formula; space group; system; theory; remark; volume [Å³/atom]; expt.
trigonal Ga6NP5; P3m1, No. 156; +0.5% isotropic strain within the (0001) plane; GFN1-xTB (tight binding); -; 21.2; -
Co6AlGa; P4/mmm; -; CHGNet 0.3.0 (machine-learned potential); doubtful: it relaxed to a cell whose proportions differ from the given one's by over 8%; 11.4; -
monoclinic Pb3ZnSe3Te; Pm, No. 6; -; PBEsol; -; 33.4; -
tetragonal CoAg6Al; P4/mmm, No. 123; +1.5% isotropic strain within the (001) plane; MACE-MPA-0 (machine-learned potential); -; 16.9; -
cubic SrMoS3; Pm-3m, No. 221; -; PET-MAD-S 1.6 (machine-learned potential); -; 21.3; -
tetragonal Au2AgZn; P4/mmm, No. 123; -; GAM; -; 17.9; -
triclinic ZnGa2S2TeSe; P1, No. 1; +1.6% [001] uniaxial strain; PBEsol; -; 23.8; -
Al5PAs3Sb; Imm2; Imm2 order with 40% unlike pairs; PBEsol+D3(BJ); -; 22.9; -
orthorhombic CaZnO2; Pmmn, No. 59; -2.4% isotropic strain within the (001) plane; PBEsol; -; 11.2; -
triclinic C18H10F3NO6S4; P-1, No. 2; at 1 GPa; PET-OMat-S+D3(BJ) (machine-learned potential); -; 10.9; C18H10F3NO6S4 (P-1) at ambient pressure: volume 11.74 Å³/atom (300 K, diffraction)
SnMo3SSe7; Pm; -; rev-vdW-DF2; -; 21.6; -
rhombohedral WFeCo4Al2; R-3m, No. 166; -; PBEsol; -; 11.8; -
WNiP; P-62m; -; HSE06; -; 12.1; -
orthorhombic CaAuGa; Pnma, No. 62; -; r²SCAN; -; 21.2; volume 21.31 Å³/atom (diffraction)
orthorhombic VRuCoNi; Pmmm, No. 47; -; PBEsol; -; 11.5; -
β-quartz SiO2; -; +2.4% [0001] uniaxial strain; non-SCC DFTB (tight binding); -; 13.1; unstrained SiO2 (P6222): volume 13.23 Å³/atom (diffraction)
monoclinic WAs2; C2/m, No. 12; -; PET-OMAD-S (machine-learned potential); -; 16.7; -
monoclinic Ru5NiSi6; C2/m, No. 12; -1% [010] uniaxial strain; r²SCAN; -; 12.2; -
trigonal Co5Ni2Si2Ge2; P3m1, No. 156; -1% [11-20] uniaxial strain; PBEsol; -; 11.3; -
Cs2AuBi; Cmcm; -; r²SCAN; -; 44.7; -
tetragonal Cu2HgTiS4; I-42m, No. 121; +2.25% [100] uniaxial strain; r²SCAN; -; 20.3; -
monoclinic AlCu5; P2/m, No. 10; -; EAM (force field); -; 12.6; -
MgV2O2F8; C2/m; -; PET-MAD-S 1.6+D3(BJ) (machine-learned potential); -; 13.9; -
cubic MgZr3N; Pm-3m, No. 221; -; r²SCAN; -; 18.5; -
rhombohedral ZnS2C2Te6F6; R-3, No. 148; -; rev-vdW-DF2; -; 22.9; -
rhombohedral WTi2Si2C5; R3m, No. 160; at 7.5 GPa; r²SCAN; -; 11.6; -
scheelite-type BaWO4; I41/a; -; SevenNet-l3i5 (machine-learned potential); -; 17.7; -
monoclinic MgV2P2O10; C2/m, No. 12; +2% [010] uniaxial strain; PBEsol; -; 11.8; -
triclinic HfZr3O8; P1, No. 1; +0.75% isotropic strain within the (001) plane; PBEsol; -; 11.3; -
CdSe; Fm-3m; -0.75% uniaxial strain along [001]; r²SCAN; -; 23.0; unstrained CdSe (P63mc): volume 28.05 Å³/atom (diffraction)
MnPdPt2Ni2; P2/m; -; PBEsol; -; 13.1; -
rhombohedral SnGeSc4S8; R3m, No. 160; -; HSE06; -; 23.4; -